Calculated properties

When a sheet of GeSc2Te4 is calculated with DFT-PBEsol, the work function is 4.95 eV.
When bct indium is calculated with SevenNet-0 (machine-learned potential) (remark: doubtful), the cell volume per atom is 27.7 Å³/atom. Experiment gives it a volume of 26.14 Å³/atom (diffraction).